Task: estimate the DFT (PBEsol) result for marcasite-type ruthenium diarsenide.
Answer: lowest zone-center optical phonon frequency (negative if imaginary) 128.8 cm⁻¹, isotropic average of the lattice thermal conductivity tensor at 300 K 35.72 W/m-K and average lattice thermal conductivity of the isotopically pure crystal at 300 K 38.08 W/m-K
When it is measured, the thermal conductivity is 16 W/(m K) (polycrystal, 295 K, laser flash).

Task: estimate the HSE06 hybrid DFT result for orthorhombic AlGa2InAs4 (Pmm2, #25) (+0.8% biaxial strain in the (100) plane).
Answer: mean atomic volume 24.5 Å^3/atom

Task: estimate the HSE06 hybrid DFT result for monoclinic InTlK2O4 (P2/m, #10).
Answer: computed Eg 2.55 eV

Task: estimate the BLYP result for LaAuO2 (R-3m) (+1% biaxial strain in the (0001) plane).
Answer: ΔE vs. the undeformed cell 2.127 meV atom⁻¹ and half-trace of the in-plane stress tensor (compression negative) 1.433 GPa